First-principles data

## Al2HfN2 (C2/m)
rVV10 results
remark: doubtful: the k-mesh, or the interpolation on it, may be too coarse
max. Γ phonon freq. (computed cell): 593.2 cm^-1

## RhIn2 (Fm-3m)
PET-MAD-S 1.6 (machine-learned potential) results
frequency of the lowest Γ-point optical mode (negative values denote imaginary frequencies): 143.7 cm^-1

## SeS (P1, triclinic), biaxial ε_∥ = +3%, (010) plane
HSEsol results
calculated lowest direct bandgap: 2.532 eV

## In2HfN3 (P-3m1, trigonal)
PBEsol results
remark: doubtful: two programs disagree under PBEsol
longitudinal wave velocity of the polycrystalline aggregate: 4.661 km/s

## HfZr3Pd2 (P4mm, tetragonal)
PBEsol results
elastic constant C33: 165.3 GPa
elastic constant C44: 70.24 GPa
Poisson's ratio (Hill): 0.325
longitudinal wave velocity of the polycrystalline aggregate: 4.706 km/s
polycrystalline shear wave velocity: 2.395 km/s
θ_D^el: 298.1 K

## SrGaPO (P3m1), on the lattice of BaGaPO
r²SCAN results
nearest-neighbor distance averaged over all atoms: 2.192 Å
average distance from the Sr site to its 3 nearest neighbors: 2.495 Å

## ZrSSe (P3m1, trigonal), pressure: 4.5 GPa
PBEsol on HSE06 bands with spin–orbit coupling results
300 K electron mobility averaged over x, y and z: 51.40 cm² V⁻¹ s⁻¹
basal-plane electron mobility at 300 K: 61.20 cm² V⁻¹ s⁻¹
electron mobility (∥ c, 300 K): 31.79 cm² V⁻¹ s⁻¹
μ_p at 300 K (isotropic average): 113.3 cm² V⁻¹ s⁻¹
in-plane (ab) hole mobility at 300 K: 74.98 cm² V⁻¹ s⁻¹
hole mobility along the c axis at 300 K: 189.9 cm² V⁻¹ s⁻¹

## Mo2RuRh3Si2 (I4mm)
LDA results
density of states within about 0.2 eV of the Fermi energy: 0.482 states/eV per atom

## Ag2CuTaTe4 (P-42m, tetragonal), pressure: 3 GPa
r²SCAN results
volume: 28 Å³ per atom

## CdWS4 (I4_1/a, tetragonal)
vdW-DF2 results
remark: doubtful: it relaxed to a cell whose proportions differ from the given one's by over 8%
ΔE_f: -0.8 eV per atom

## Mg2Si (Fm-3m, cubic), pressure: 3 GPa
LDA results
volume: 19 Å³ per atom
measured: Mg2Si (Fm-3m) at ambient pressure: volume = 21.22 Å³/atom (diffraction)

## Cs2HfCl4Br2 (I4/mmm)
GW (G₀W₀@PBE) results
calculated lowest direct bandgap: 6.286 eV

## Mg2ZnCo2O5 (Imm2, orthorhombic)
r²SCAN+rVV10 results
ΔE_f: -1.9 eV per atom

## WMoTiC3 (P-6)
AM05 results
volume: 10 Å³ per atom

## Ag2LiGaF6 (Fm-3m, cubic)
PBEsol results
Poisson's ratio (Hill): 0.330
longitudinal wave velocity of the polycrystalline aggregate: 4.315 km/s
polycrystalline shear wave velocity: 2.173 km/s
θ_D^el: 320.6 K

## MgHg7SSe7 (P3m1, trigonal)
PET-MAD-S 1.6+D3(BJ) (machine-learned potential) results
frequency of the lowest Γ-point optical mode (negative values denote imaginary frequencies): 13.81 cm^-1

## GeSiO4 (Pmmm)
CAM-B3LYP results
calculated bandgap energy: 8.5 eV

## Mg3ZnO4 (Pmmm, orthorhombic)
r²SCAN results
calculated bandgap energy: 3.8 eV

## AlB2 (P6/mmm, hexagonal)
PBEsol results
remark: without LO-TO splitting
ω_max(Γ): 992 cm^-1
measured: highest zone-centre phonon = 980 cm⁻¹ (hexagonal AlB2-type, Raman scattering)

## TiAgCuSn (F-43m, cubic)
HSE06 results
density of states within about 0.2 eV of the Fermi energy: 0.422 states/eV per atom
mean carrier speed at the Fermi energy: 5.391 10⁵ m/s

## SrMg2N2 (P-3m1, trigonal), biaxial ε_∥ = +2%, (0001) plane
vdW-DF results
energy relative to the unstrained structure: 6.804 meV atom⁻¹
direction-averaged in-plane stress σ_ip (positive for tension): 3.470 GPa

## TiCr3 (Immm, orthorhombic)
TM results
ΔE_f: 0.1 eV per atom

## TiNi2Al3 (P4/mmm, tetragonal)
HISS results
volume: 13 Å³ per atom

## Al3PAs2 (I-4m2, tetragonal), biaxial ε_∥ = -1%, (001) plane
PBEsol+D3 results
energy relative to the unstrained structure: 1.579 meV atom⁻¹
direction-averaged in-plane stress σ_ip (positive for tension): -1.161 GPa

## Ba4Te3O (Pm-3m, cubic)
mTASK results
m_e*: 0.42 mₑ

## Zr3AlCN (P-3m1, trigonal)
HSE06 results
density of states within about 0.4 eV of the Fermi energy: 0.312 states/eV per atom

## Au3VTe4 (P-43m, cubic)
r²SCAN results
elastic constant C44: 14.59 GPa
Poisson's ratio (Hill): 0.290
longitudinal wave velocity of the polycrystalline aggregate: 2.493 km/s
polycrystalline shear wave velocity: 1.356 km/s
θ_D^el: 144.2 K

## antifluorite Na2S
LDA results
volume: 22 Å³ per atom
measured: volume = 23.39 Å³/atom (diffraction)

## Ti3Ir2CoAl3 (P-62m, hexagonal)
MACE-MPA-0 (machine-learned potential) results
frequency of the lowest Γ-point optical mode (negative values denote imaginary frequencies): 68.38 cm^-1

## CsPbBr3 (I4/mcm), +0.8% biaxial strain in the (110) plane
revM06 results
calculated lowest direct bandgap: 4.127 eV

## AgPbBr3 (Pm, monoclinic), biaxial ε_∥ = -1.2%, (001) plane
r²SCAN results
energy relative to the unstrained structure: 0.861 meV atom⁻¹
direction-averaged in-plane stress σ_ip (positive for tension): -0.339 GPa

## K4ZnBi2 (R-3m, rhombohedral)
PET-OMAD-S (machine-learned potential) results
ΔE_f: -0.3 eV per atom